orthorhombic TiNb11 in Immm; DFT-r2SCAN; volume: 17.9 Å³/atom
orthorhombic BaNiPb2 in Cmcm, uniaxially strained by -1% along [100]; HSE03; volume: 28.1 Å³/atom
tetragonal Fr2CuF5 in P4/mmm; DFT-r2SCAN; volume: 22.4 Å³/atom
rhombohedral Ge5SSe2Te2 in R-3m, under an applied pressure of 1 GPa; AM05 (remark: doubtful: the gap is so narrow that the bands may be crossed or inverted); computed smallest direct gap: 0.159 eV
Ir2TiGa in Fm-3m; PET-MAD-S 1.6 (machine-learned potential); elastic constant C11: 117.8 GPa; elastic constant C12: 262.1 GPa; elastic constant C44: 103.4 GPa
tetragonal ErPSe4 in I4_1/amd; MACE-MPA-0 (machine-learned potential) (remark: doubtful: it relaxed to a cell whose proportions differ from the given one's by over 8%); elastic constant C44: 15.43 GPa; Poisson's ratio (Hill average): 0.330; longitudinal speed of sound in a polycrystal: 2.987 km/s; transverse speed of sound in a polycrystal: 1.504 km/s; elastic Debye temperature: 161.5 K
tetragonal Al2GaN2As in I4mm; DFT-PBEsol (remark: doubtful: the result may have an error that comes from the set-up or the analysis); reflectance at 589 nm: 19.98 %; refractive index at 589 nm: 1.702; extinction coefficient at 589 nm: 1.099
monoclinic Bi2Al2Te3S3 in Pm; r2SCAN+D3(BJ); volume: 26.7 Å³/atom
rhombohedral HfAlS2 in R-3m; DFT-HSE06; density of states within about 0.2 eV of the Fermi level: 0.325 states/eV per atom
rhombohedral InGa6N4As3 in R3m, (0001)-plane biaxial strain: +0.5%; DFT-r2SCAN; density of states within about 0.4 eV of the Fermi level: 0.088 states/eV per atom; energy relative to the unstrained cell: 0.528 meV/atom; mean in-plane stress, positive in tension: 1.062 GPa
fcc Ar in Fm-3m; r2SCAN+D3(BJ); shear modulus (Hill average): 1.90 GPa; Young's modulus (Hill average): 4.75 GPa; elastic constant C11: 4.67 GPa; elastic constant C12: 2.42 GPa; elastic constant C44: 2.70 GPa; vs observed: shear modulus 1 GPa (solid, 76.8 K, Hill average of single-crystal elastic constants), Young's modulus 2.6 GPa (solid, 76.8 K, Hill average of single-crystal elastic constants), C11 4.39 GPa (solid, single crystal, 0 K, ultrasonic pulse echo), C12 1.83 GPa (solid, single crystal, extrapolated to 0 K), C44 0.98 GPa (solid, single crystal, 80 K)
hexagonal InBi in P-6m2, uniaxially strained by -2% along [0001]; PET-OMAD-S (machine-learned potential) (remark: doubtful: it relaxed to a cell whose proportions differ from the given one's by over 8%); volume: 28.1 Å³/atom; vs observed: unstrained InBi (P4/nmm): volume 29.88 Å³/atom (diffraction)